DFT results

Task: estimate the DFT (PBEsol) result for Pt3Zn7 (#229).
Answer: average DOS within approximately ±0.4 eV of the Fermi level 0.364 states/eV per atom

Q: What does DFT (PBEsol) give for a two-dimensional crystal of ZrS2 (biaxial strain ε_∥ = -1%)?
A: The ionisation energy is 6.3 eV.

Task: estimate the optB88-vdW result for NaBSe2 (#8) (under 5 GPa pressure).
Answer: average DOS within approximately ±0.2 eV of the Fermi level 0.363 states/eV per atom and average electron speed at the Fermi level 2.941 10⁵ m/s

Q: What does r2SCAN meta-GGA give for TiNiAl2 (#139) (uniaxial strain ∥ [001]: +4.5%, transverse dimensions constant)?
A: The magnetic moment per atom is 0.5 Bohr magnetons per atom.

Task: estimate the DFT-LDA result for a sheet of In2TeSe (+1% biaxial strain in its plane).
Answer: calculated direct gap E_g,dir 1.267 eV

Task: estimate the PET-MAD-S 1.6+D3(BJ) (machine-learned potential) result for RuP2 (#58) (with the lattice vectors of RuAs2).
Answer: G_VRH 114.6 GPa, VRH-averaged elastic modulus E 276.5 GPa, polycrystalline Poisson's ratio ν (Hill average) 0.206, v_L (polycrystal) 7.556 km/s, v_t (polycrystal) 4.598 km/s and Debye temperature Θ_D from the average sound velocity 592.3 K

Q: What does SevenNet-0+D3(BJ) (machine-learned potential) give for BaSi2O5 (#12)?
A: The lowest Γ-point phonon frequency excluding acoustic modes (imaginary reported as negative) is 57.94 cm^-1.

When unstrained ZnS (16-layer polytype, P63mc) is measured, the volume is 19.78 Å³/atom (diffraction).
Task: estimate the Stillinger-Weber (force field) result for ZnS (#186) (biaxial ε_∥ = +4.5%, (0001) plane).
Answer: cell volume per atom 21 Å³/atom

Q: What does WC give for Cu2InGaO4 (P-3m1)?
A: The electron band mass is 0.44 m0.

Q: What does DFT (PBE) give for Cd4S3Se (P3m1)?
A: The cell volume per atom is 27 Å³/atom.

Q: What does PBE0 give for ordered Rb0.5Li1.5O (#164)?
A: The calculated direct gap E_g,dir is 3.970 eV.

Task: estimate the SevenNet-0 (machine-learned potential) result for ordered Ge0.125Si0.875C (#156).
Answer: lowest Γ-point phonon frequency excluding acoustic modes (imaginary reported as negative) 81.56 cm^-1